Calculated properties

GGA-PBEsol predicts that Pb2CdSn2S5 in R-3m (+1% biaxial strain in the (0001) plane) has an E_strained − E_unstrained of 1.066 meV/atom and a mean biaxial stress (tension positive) of 0.881 GPa. MACE-MPA-0 (machine-learned potential) gives Ni6Pd2FeMn3 in Pmm2 (remark: without LO-TO splitting) a highest phonon wavenumber at q = 0 (without LO–TO splitting) of 250 cm⁻¹. SevenNet-l3i5 (machine-learned potential) gives MgZnS2 in P-4m2 (-0.75% biaxial strain in the (001) plane) (remark: without LO-TO splitting) a highest phonon wavenumber at q = 0 (without LO–TO splitting) of 340 cm⁻¹. HSE06@PBE predicts that sodium antimonate in Cmcm ([010] axis strained uniaxially by +1%) has a computed energy band gap of 2.45 eV. In experiments on unstrained NaSbO3 (ilmenite, R-3), the band gap is 3.6 eV. r²SCAN predicts that Ga3B3As4P2 in P3m1 has a density of 4.818 g/cc, a nearest-neighbor distance averaged over all atoms of 2.137 Å, a lattice constant a of 3.641 Å, a unit-cell parameter c of 18.11 Å and a ⟨dNN⟩ (P site, 4-fold coordination) of 2.166 Å. GGA-PBEsol predicts that ZrScMg in I4mm has an electronic DOS in a window of about ±0.2 eV centered on the Fermi energy of 0.791 states/eV per atom, a Fermi velocity averaged over the Fermi surface of 2.821 10⁵ m/s, a G_Hill of 34.15 GPa, a VRH-averaged elastic modulus E of 86.38 GPa, an elastic stiffness constant C11 of 109.1 GPa and an elastic stiffness constant C12 of 32.29 GPa. EAM (force field) predicts that Pd3Cu5Co in Imm2 (at 20 gigapascals) has an average volume per atom of 11.5 A^3/atom. r²SCAN predicts that Ru7Fe in Fm-3m has a magnetic moment per atom of 0.25 μB per atom. AM05 gives MgAg2GeTe4 in Ama2 (remark: doubtful: it includes the strain energy of another functional's geometry) an E_form of -0.17 eV per atom. PBEsol+DMFT gives Al2Ir2FeMnNb2 in P-4m2 a largest lasting magnetic moment of any d shell in the paramagnetic regime of 1.045 Bohr magnetons, a largest instantaneous d-shell magnetic moment of 1.899 Bohr magnetons and a QP mass enhancement of 2.505. BEEF-vdW gives Heusler GaCo2Fe (at 1.5 gigapascals) an average volume per atom of 11.7 A^3/atom. As measured, GaCo2Fe (Fm-3m) at ambient pressure has a volume of 11.80 Å³/atom (diffraction). r²SCAN gives Ti4CdC2As in P-6m2 an E_form of -0.84 eV per atom.